* PtNiSi in F$\bar{4}$3m, at 2.5 GPa: MACE-MPA-0 (machine-learned potential) volume 14.6 A^3/atom
* TaAl in P4/mmm, -1% uniaxial strain along [001]: PBEsol (remark: without LO-TO splitting) top zone-centre optical mode 311 cm⁻¹
* NbMo$_3$S$_8$ in Imm2, +1% biaxial strain in the (001) plane: PBE+D3(BJ) distance from Nb to its farthest first-shell neighbor 2.443 angstrom, ε$_⊥$ (normal to the (001) plane) -0.282 %
* Co$_3$NiTi$_2$ in Amm2: PET-OMat-S (machine-learned potential) volume 12.2 A^3/atom
* InAlZnO$_4$ in R3m: SevenNet-0 (machine-learned potential) formation enthalpy -2.07 eV atom⁻¹
* ZrNF in F-43m, -1% uniaxial strain along [001]: PBEsol (remark: without LO-TO splitting) top zone-centre optical mode 538 cm⁻¹
* GeSb$_2$S$_4$, free-standing 2D crystal: HSE06 (remark: doubtful) conduction band minimum below the vacuum level 4.75 eV
* GeSe2, sheet: HSE06 ionization potential 6.14 eV
* InSbSe$_2$ in P3m1: B3PW91 calculated direct gap E$_g$,dir 1.909 eV
* Al$_4$Ga$_2$PNAs$_4$ in C222: LDA calculated direct gap E$_g$,dir 0.389 eV
* hexagonal BaTiS3 in P63/mmc, +0.5% uniaxial strain along [1-100]: PBE calculated bandgap energy 0.00 eV [experiment: unstrained BaTiS3 (P63/mmc): band gap = 0.35 eV (lowest absorption edge in polarised infrared transmission)]
* CdTe in P6$_4$22: HSE06@PBE calculated bandgap energy 0.82 eV [experiment: CdTe (zincblende, F-43m): band gap = 1.4 eV]
* Na$_5$CoSO$_2$ in P4/mmm, -0.5% biaxial strain in the (001) plane: PBE largest atomic spin magnetic moment 1.758 μB, strain energy 0.259 meV/atom, direction-averaged in-plane stress σ$_{ip}$ (positive for tension) -0.352 GPa
* HgInGaTe$_4$ in Ama2: optB88-vdW total energy with respect to the I$\bar{4}$-ordered phase 31.69 meV/atom
* CoPd in R$\bar{3}$m, -1.5% biaxial strain in the (10-10) plane: PBEsol net spin moment 1.10 Bohr magnetons per atom [experiment: unstrained CoPd (Fm-3m): saturation moment per atom = 1.16 μB (extrapolated to 0 K and infinite field, magnetic induction)]
* YTaO$_4$ in Cmmm: MACE-MPA-0 (machine-learned potential) incompressibility 171 GPa